DFT results

crystal  space group  case  measured  functional  remark  result
Mg$_{3}$Zn$_{3}$S$_{2}$Te$_{4}$  P1  -  -  LC-ωPBE  -  calculated widest gap near the Fermi level 6.992 eV; calculated gap between filled and empty levels 6.992 eV
MgHg$_{2}$Zn$_{2}$Se$_{5}$  I-4m2  indium substitutional on zinc, 1/10 substitution  -  DFT-HSE06  -  calculated widest gap near the Fermi level 1.173 eV; calculated gap between filled and empty levels 0.000 eV
FeSi-type RuSi  P2$_{1}$3  vanadium substitutional on ruthenium, 1/16 substitution  undoped RuSi (P213): band gap = 0.26 eV (electrical transport)  DFT-HSE06  -  calculated widest gap near the Fermi level 0.582 eV; calculated gap between filled and empty levels 0.582 eV; net spin moment of the cell 3 μB; largest spin moment on one atom 2.035 μB
In$_{6}$Ga$_{2}$Te$_{3}$Se$_{5}$  P3m1  -  -  HSE06+D3(BJ)  -  calculated widest gap near the Fermi level 0.454 eV; calculated gap between filled and empty levels 0.454 eV
chalcostibite CuSbS2  Pnma  C substituting for S (3-fold site), 12.5% C  CuSbS2 (Pnma): optical gap = 1.4 eV (taken as an indirect edge, at an unstated temperature, by diffuse reflectance, on a powder)  DFT-HSE06  doubtful: the cells may differ in a second way, such as a distortion that only some of them made, so their differences needn't come from the stated change  calculated widest gap near the Fermi level 0.436 eV
MgZn$_{5}$SeTe$_{5}$  P3m1  -  -  DSH  -  calculated widest gap near the Fermi level 2.677 eV; calculated gap between filled and empty levels 2.677 eV
RbK3Ag2Sb2  Pm  neutral K vacancy (site 3 of 3), 32-atom cell  -  HLE17  -  calculated widest gap near the Fermi level 1.628 eV; calculated gap between filled and empty levels 0.000 eV
MgHg$_{4}$Zn$_{3}$S$_{8}$  P3m1  neutral sulfur vacancy defect (site 2 of 8), 48-atom host supercell  -  DFT-PBEsol  -  calculated widest gap near the Fermi level 0.342 eV; calculated gap between filled and empty levels 0.342 eV